Computed values

Calculations on the zirconium bromide ZrBr2 (No. 225) with r²SCAN yield a volume of 25.4 Å³/atom.

With PET-OMat-S (machine-learned potential), we obtain for the hafnium tantalum zirconium silicide HfTa2ZrSi4 (No. 25) (-1% equibiaxial strain in (001)) a volume of 17.1 Å³/atom.

With EAM (force field), we obtain for intermetallic W3Ag (No. 10) (+1% equibiaxial strain in (010)) a volume of 16.8 Å³/atom.

With PBEsol, we obtain for the scandium aluminum nitride Sc2AlN3 (No. 139) a volume of 10.4 Å³/atom.

Calculations on hcp Cd (P63/mmc) (at 4 GPa) with SCAN yield a volume of 20.0 Å³/atom. Experimentally, Cd (P63/mmc) at ambient pressure has a volume of 21.59 Å³/atom (diffraction).

Calculations on cubic BaBiO3 (No. 225) with PBEsol yield a volume of 16.6 Å³/atom. When BaBiO3 (Fm-3m) is measured, the volume is 16.90 Å³/atom (diffraction).

With GFN1-xTB (tight binding), we obtain for the niobium tungsten selenide NbWSe4 (No. 164) a volume of 18.3 Å³/atom.

Calculations on the cobalt nickel silicide CoNiSi4 (No. 123) (-2% equibiaxial strain in (001)) with PET-MAD-S 1.6 (machine-learned potential) yield a volume of 12.4 Å³/atom.

Calculations on the platinum iridium silicide PtIrSi (No. 216) with SevenNet-l3i5 (machine-learned potential) yield a volume of 15.4 Å³/atom.

With PBE, we obtain for the tin tungsten oxide SnWO5 (No. 31) (+1.5% uniaxial deformation along [100]) a volume of 14.6 Å³/atom.

With LDA, we obtain for NbW (Cmmm) a volume of 16.2 Å³/atom.

With PET-OMat-S (machine-learned potential), we obtain for K3LuI6 (Fm-3m) a volume of 50.4 Å³/atom.

Calculations on Ba4BiAsSb2O12 (No. 139) (+1% uniaxial deformation along [001]) with PBEsol yield a volume of 14.8 Å³/atom.

With PET-OMat-S (machine-learned potential), we obtain for pyrite-type PdS2 a volume of 17.6 Å³/atom. Measurements on PdS2 (Pbca) find a volume of 18.99 Å³/atom (diffraction).

With PBE, we obtain for the copper gallium aluminum oxide Cu2GaAlO4 (No. 164) (+2% equibiaxial strain in (0001)) a volume of 11.2 Å³/atom.

With PET-OMat-S (machine-learned potential), we obtain for the ruthenium titanium sulfide RuTiS4 (No. 65) a volume of 18.7 Å³/atom.